RuCrCN (space group P-6m2)
functional: LAK
theoretical energy gap: 0.0 eV

fcc elemental silver
functional: r²SCAN
N(E) within ~0.2 eV of E$_{F}$: 0.262 states/eV per atom
average band velocity magnitude at E$_{F}$: 14.62 10⁵ m/s

vacancy-ordered double perovskite caesium hexachloroplatinate (space group Fm-3m, cubic), +0.75% equibiaxial strain in (001)
functional: GGA-PBEsol
average electron effective mass: 0.84 m₀

KScSn$_{2}$O$_{6}$ (space group Pmm2, orthorhombic), +1.5% equibiaxial strain in (010)
functional: GGA-PBE
largest Sn–ligand distance in the first coordination shell: 2.130 Å
out-of-plane strain normal to (010): -0.812 %

Ba$_{4}$Cu$_{2}$O$_{3}$S$_{3}$ (space group Cm, monoclinic)
functional: HSEsol
theoretical energy gap: 0.6 eV

Au$_{3}$Cu (space group Pm-3m, cubic)
functional: r2SCAN+D4
V/N: 16 Å³ per atom
experiment: volume = 17.07 Å³/atom (diffraction)

AlB5Sb6 (space group P-62m)
functional: PBE+D3(BJ)
N(E) within ~0.4 eV of E$_{F}$: 0.135 states/eV per atom

tetragonal BaO2 (space group I4/mmm), +1.6% biaxial strain in the (100) plane
functional: MACE-MPA-0 (machine-learned potential)
V/N: 18 Å³ per atom
experiment: unstrained BaO2 (I4/mmm): volume = 16.52 Å³/atom (diffraction)

SrYMg4 (space group P63mc)
functional: GGA-PBEsol
remark: doubtful
N(E) within ~0.4 eV of E$_{F}$: 0.925 states/eV per atom

HfTa2NbSi4 (space group Pmm2)
functional: r²SCAN
N(E) within ~0.2 eV of E$_{F}$: 0.426 states/eV per atom

CdZn$_{3}$S$_{4}$ (space group P3m1, trigonal)
functional: GGA-PBE
hole eff. mass (directional harmonic avg.): 0.494 m₀

GaAlAsP (space group Cm), +3% uniaxial strain along [100], other dimensions held
functional: LAK
hole eff. mass (directional harmonic avg.): 0.282 m₀

cadmium pyrophosphate (Cd$_{2}$P$_{2}$O$_{7}$) (space group C2/m, monoclinic)
functional: GGA-PBEsol
average electron effective mass: 0.39 m₀

Ce$_{3}$TiO$_{8}$ (space group C2/m, monoclinic)
functional: GGA-PBEsol
lowest Γ-point phonon frequency excluding acoustic modes (imaginary reported as negative): -283.6 cm⁻¹

Sr$_{2}$OBr$_{2}$ (space group Cmmm, orthorhombic)
functional: SevenNet-0 (machine-learned potential)
V/N: 28 Å³ per atom

NbPF (space group Cmmm, orthorhombic), -3.6% uniaxial deformation along [010]
functional: vdW-DF
N(E) within ~0.2 eV of E$_{F}$: 0.489 states/eV per atom